DFT results

formula, space group, system, observed, method, remark, result
Ca2SnS4, #55, "point defect v(S)⁰ (next to 4 Ca and 1 Sn), 28-atom simulation cell", undoped Ca2SnS4 (orthorhombic): band gap = 2.32 eV, GW (G0W0@r²SCAN), -, calculated largest energy gap near the Fermi level 1.257 eV; calculated HOMO-LUMO gap 1.257 eV
SrZnC2N4, #11, "point defect Ge(C) (site 1 of 2), 1 in every 8 substituted", -, LC-ωPBE, -, calculated largest energy gap near the Fermi level 8.920 eV; calculated HOMO-LUMO gap 8.920 eV
tetragonal scheelite BiVO4, -, "point defect Ti(V), 1 in every 4 substituted", -, HSE, -, calculated largest energy gap near the Fermi level 2.926 eV; calculated HOMO-LUMO gap 0.000 eV
wolframite-type ScNbO4, #13, "point defect Au(Sc), 1 in every 4 substituted", "undoped ScNbO4 (monoclinic wolframite-type, P2/c): band gap = 4.8 eV (powder, UV-vis diffuse reflectance)", HSE, -, calculated largest energy gap near the Fermi level 1.618 eV; calculated HOMO-LUMO gap 1.618 eV; net magnetic moment of the simulation cell (spin only) 2 Bohr magnetons; largest local magnetic moment (spin contribution) 0.984 Bohr magnetons
LaVO4, #14, "point defect In(V), 1 in every 4 substituted", "LaVO4 (P21/c): optical gap = 3.4 eV (roughly, from a Tauc plot that assumes an indirect gap, at room temperature, by diffuse reflectance, on a polycrystal)", DSH, -, calculated largest energy gap near the Fermi level 4.645 eV; calculated HOMO-LUMO gap 4.645 eV; net magnetic moment of the simulation cell (spin only) 2 Bohr magnetons; largest local magnetic moment (spin contribution) 0.951 Bohr magnetons
HfZrSn2S8, P2/m, -, -, r²SCAN0, -, calculated largest energy gap near the Fermi level 1.669 eV; calculated HOMO-LUMO gap 1.669 eV
ordered Ga0.625Al0.375As, #160, "point defect Si(Al) (site 2 of 3), 1 in every 9 substituted", -, PBEsol+D3, -, calculated largest energy gap near the Fermi level 0.669 eV; calculated HOMO-LUMO gap 0.000 eV
Ti2PtNiGe2, #6, "point defect v(Ge)⁰ (site 4 of 8), 48-atom simulation cell", -, HISS, -, calculated largest energy gap near the Fermi level 0.213 eV; calculated HOMO-LUMO gap 0.088 eV
Pd2Se3, -, "point defect Se(Pd)⁰ in a sheet, 20-atom simulation cell", -, HISS, -, calculated largest energy gap near the Fermi level 1.334 eV; calculated HOMO-LUMO gap 1.334 eV
Fr3TeSe, #143, "point defect I(Se), 1 in every 6 substituted", -, HSE, doubtful, calculated largest energy gap near the Fermi level 1.813 eV
GdNbO4, #15, "point defect Ta(Gd), 1 in every 4 substituted", "GdNbO4 (C2/c): optical gap = 4.93 eV (from a fit that allows for excitons, at an unstated temperature, by diffuse reflectance, on a powder)", mBEEF, -, calculated largest energy gap near the Fermi level 2.974 eV; calculated HOMO-LUMO gap 0.000 eV
CuAl2AsSe2, #119, "point defect Sb(Se), 1 in every 10 substituted", -, GW (G0W0@r²SCAN), -, calculated largest energy gap near the Fermi level 0.600 eV; calculated HOMO-LUMO gap 0.531 eV
CdZn7S7Se, Pm, "neutral S vacancy (site 1 of 7), 32-atom cell", -, PBEsol+D3(BJ), -, calculated largest energy gap near the Fermi level 1.448 eV; calculated HOMO-LUMO gap 1.448 eV
RbAgPtF6, #149, "point defect O(F), x_O = 5.56%", -, GGA-PBEsol, -, calculated largest energy gap near the Fermi level 1.510 eV; calculated HOMO-LUMO gap 0.211 eV
MgAl2O4, #63, "point defect Ru(Al), 1 in every 12 substituted", -, BLYP, doubtful, calculated largest energy gap near the Fermi level 2.160 eV
SrCaCr2O8, I-4m2, "neutral Cr vacancy (site 2 of 2), 36-atom cell", -, DD-RSH-CAM, -, calculated largest energy gap near the Fermi level 3.179 eV; calculated HOMO-LUMO gap 3.179 eV; net magnetic moment of the simulation cell (spin only) 6 Bohr magnetons; largest local magnetic moment (spin contribution) 1.501 Bohr magnetons